Within DFT (PBEsol), KAg₂PS₄ in No. 121 (under an applied pressure of 2 GPa) (remark: without LO-TO splitting) is found to have a highest Γ-point phonon frequency of 530 1/cm.
Within DFT (PBEsol), Al₂TiO₅ (aluminum titanate) in No. 36 is found to have an average volume per atom of 10.2 Å³ per atom.
Within PET-OMat-S (machine-learned potential), Sc₆HgAlC₂ in No. 123 is found to have an average volume per atom of 18.5 Å³ per atom.
Within DFT-LDA, AgSnF₆ in No. 2 (+1.5% biaxial strain parallel to (001)) is found to have a maximum first-shell bond length around silver of 2.083 angstrom and a perpendicular strain ε⊥ along the (001) normal of -1.448 %.
Within PET-MAD-S 1.6 (machine-learned potential), HgZn₂S₃ in No. 156 (+0.5% biaxial strain parallel to (0001)) is found to have an average volume per atom of 21.7 Å³ per atom.
Within r2SCAN meta-GGA, Nb₂TaRe in No. 10 (remark: doubtful: it includes the strain energy of another functional's geometry) is found to have a ΔEf of -0.19 eV per atom.
Within PBE0@PBE, Al₅BN₆ in No. 156 (under an applied pressure of 2.5 GPa) is found to have a computed band gap of 6.35 eV.
MgLi₂Sn in No. 225 was studied in PET-OMat-S (machine-learned potential), where its average volume per atom equals 18.5 Å³ per atom.
B2 RuTi was studied in PBE+SOC, where its electronic density of states near the Fermi level (within about 0.2 eV) equals 0.269 states/eV per atom and its mean carrier speed at the Fermi energy equals 6.614 10⁵ m/s.
Within HSE06@PBE, CdZrN₂ in No. 166 is found to have a computed band gap of 2.72 eV.
Hf₃CN₂ in No. 63 was studied in r2SCAN meta-GGA, where its average volume per atom equals 11.9 Å³ per atom.
Within r2SCAN meta-GGA, NaMnO₂ (sodium manganese dioxide) in No. 12 (cell parameters taken from NaNiO₂) is found to have a highest spin moment of any atom of 3.692 μ_B. Experiment gives unstrained NaMnO2 (C2/m) an ordered moment of 2.92 μB (for Mn).
Within SevenNet-0 (machine-learned potential), Ti2TaNbSe8 in C2/m is found to have a ΔEf of -0.84 eV per atom.
Within GLLB-SC, Sr₂CP₂Cl₂ in No. 12 is found to have a computed minimum direct band gap of 2.718 eV.
alpha-cristobalite SiO2 in P41212 (at 1.5 GPa) was studied in r2SCAN+rVV10, where its computed minimum direct band gap equals 6.511 eV. In the lab, SiO2 (P42/mnm) at ambient pressure shows an optical gap of 8.75 eV (single crystal, 290 K, optical absorption threshold).
Within PET-OMat-S (machine-learned potential), Zn7S4Se3 in R3m (+1.5% biaxial strain in the (0001) plane) is found to have an E(ε) − E(0) of 3.939 meV/atom and an average in-plane stress (tensile positive) of 1.892 GPa.
SnGe₄Te₅ in No. 8 was studied in r2SCAN meta-GGA, where its minimum distance from Te to its nearest neighbors equals 2.811 angstrom and its maximum first-shell bond length around tellurium equals 3.399 angstrom.
WReS4 in R3m (at 1.5 GPa) was studied in PBE+D3(BJ), where its electronic density of states near the Fermi level (within about 0.2 eV) equals 0.621 states/eV per atom.
MgZnO₂ in No. 166 (-1.2% biaxial strain parallel to (0001)) was studied in optB88-vdW, where its E(ε) − E(0) equals 3.288 meV/atom and its average in-plane stress (tensile positive) equals -4.228 GPa.
Ge₃Si₂ in No. 160 (-0.8% biaxial strain parallel to (0001)) was studied in DFT (PBE), where its average volume per atom equals 22.0 Å³ per atom.
Within WC, Cd₃MgTe₂Se₂ in No. 6 is found to have a computed band gap of 0.41 eV.
rock-salt indium nitride was studied in r2SCAN meta-GGA, where its computed minimum direct band gap equals 1.332 eV. Measurements on InN (P63mc) find a band gap of 0.7 eV (approximate).
beta-Fe₂PO₅ in No. 141 (-2% biaxial strain parallel to (001)) was studied in DFT (PBEsol), where its average volume per atom equals 10.9 Å³ per atom. Measurements on unstrained Fe2PO5 (I41/amd) find a volume of 11.13 Å³/atom (17 K, diffraction).
HfSnSi2O8 in I-4m2 (-1% biaxial strain in the (110) plane) was studied in DFT (PBEsol), where its perpendicular strain ε⊥ along the (110) normal equals 1.208 %.
WMoTeSe₃ in No. 1 ([001] axis strained uniaxially by +1%) was studied in r2SCAN+rVV10, where its average volume per atom equals 22.1 Å³ per atom.
Within DFT (PBE), CaPbAl₄Te₈ in No. 89 is found to have an effective mass of electrons of 0.25 m_e.
MnNiGeSn in No. 216 was studied in MS2, where its magnetic moment per atom equals 1.13 μB per atom.
rock-salt scandium nitride ([110] axis strained uniaxially by -1.2%) was studied in DFT (PBE), where its average volume per atom equals 11.4 Å³ per atom. In experiments on unstrained ScN (Fm-3m), the volume is 10.94 Å³/atom (diffraction).
Within rev-vdW-DF2, NaPdCdGa₂ in No. 129 (remark: doubtful) is found to have an electronic density of states near the Fermi level (within about 0.2 eV) of 0.326 states/eV per atom.
In4Si3O12 in I-43d was studied in DFT-LDA, where its effective mass of electrons equals 0.29 m_e.
Within DFT (PBE), B2 cobalt aluminide in No. 221 (cell parameters taken from CoFe) is found to have an elastic stiffness c44 of 144.3 GPa, a highest spin moment of any atom of 0.000 μ_B, a ν_VRH of 0.240, a longitudinal wave speed cL in a polycrystal of 7.420 km s⁻¹, an isotropic aggregate VS of 4.342 km s⁻¹ and an elastic Debye temperature θD of 634.8 K. As measured, unstrained CoAl (Pm-3m) has a Debye temperature of 630 K (calorimetric, adiabatic low-temperature calorimetry).
Within DFT (PBE), In₃GaAlSb₅ in No. 8 (+3% biaxial strain parallel to (100)) is found to have an E(ε) − E(0) of 14.01 meV/atom and an average in-plane stress (tensile positive) of 2.166 GPa.